First-principles data

crystal, symmetry, system, functional, remark, result, measured
trigonal ordered MoS₁.₅Se₀.₅, P3m1, -, DFT (r2SCAN), -, calculated widest DOS gap near the Fermi level EF 0.865 eV; calculated occupied-unoccupied gap 0.865 eV, "MoS1.5Se0.5 (alloy, P63/mmc): optical gap = 1.79 eV (1 layer, photoluminescence)"
SnSiGe2, Cm, -, DFT (r2SCAN), -, cell volume per atom 24.7 Å³/atom, -
ScVSi2S2, P4mm, -, DFT (PBEsol), -, lattice parameter along the a axis 3.415 Å; unit cell dimension c 7.664 Å, -
In3AlGa2P3As3, P31m, "(10-10) surface, 6.2 Å film", DFT (r2SCAN), "doubtful: the step to a band edge, which was taken from another method's bands, may not hold here", calculated lowest direct band-gap energy E_dir 1.468 eV, -
rhombohedral GaS, R3̄m, "neutral sulfur interstitial, S-rich chemical potentials, 52 atoms per supercell, biaxial ε∥ = +2.4% in (0001)", PBEsol+D3, doubtful: it includes the strain energy of another functional's geometry, ΔEf 1.12 eV, -
(110) cubic FeV surface, Pm3̄m, slab thickness = 4.0 Å, r2SCAN+rVV10, doubtful, total magnetic moment per atom 0.06 μB per atom, -
YGaAl2N4, P3m1, "neutral O interstitial, 32-atom cell, from the pure elements", DFT-LDA, doubtful: it includes the strain energy of another functional's geometry, ΔEf -1.47 eV, -
(0001) C40 Ge₂Ta surface, -, slab thickness = 9.0 Å, PET-OMat-S (machine-learned potential), -, surface energy γ 1.50 J/m2, -
(100) FeB-type HfSi surface, Pnma, slab thickness = 13.8 Å, r2SCAN+rVV10, -, density of states N(E) averaged over approximately EF ± 0.2 eV 0.426 states/eV per atom, -
orthorhombic CePtSi₂, Cmcm, -, MACE-MPA-0 (machine-learned potential), -, cell volume per atom 19.0 Å³/atom, volume = 18.99 Å³/atom (diffraction)
monoclinic LuNbS₆, Pm, "isolated sheet, 2-layer slab", PBE+D3(BJ), -, nearest-neighbor distance averaged over all atoms 2.311 Å; out-of-plane distance between the outermost atoms 15.17 Å; mean layer spacing 9.018 Å, -
tetragonal Ba₂O₆TiZr, P4mm, "substitutional nitrogen on the oxygen site (next to 1 Ti and 1 Zr), 16.7% N doping", DFT (PBE), -, lattice parameter along the a axis 5.849 Å; unit cell dimension c 4.276 Å; mean dopant-site bond length (CN = 2) 2.119 Å; ΔV/V (per-atom volumes) 2.005 %, -
cubic Ga₂LiPd, Fm3̄m, -, DFT (PBE), -, calculated bandgap 0.00 eV, -
triclinic AlSb, P1, -, DFT (PBEsol), -, density of states N(E) averaged over approximately EF ± 0.4 eV 0.451 states/eV per atom, -
monoclinic HfSSe, P2₁/m, "isolated sheet, 3-layer slab", r2SCAN+D3(BJ), -, nearest-neighbor distance averaged over all atoms 2.572 Å; out-of-plane distance between the outermost atoms 15.39 Å; mean layer spacing 6.114 Å, -
Li2ZnGe, F-43m, "(110) surface, 10.8 Å film", DFT (PBEsol), -, density of states N(E) averaged over approximately EF ± 0.2 eV 0.153 states/eV per atom, -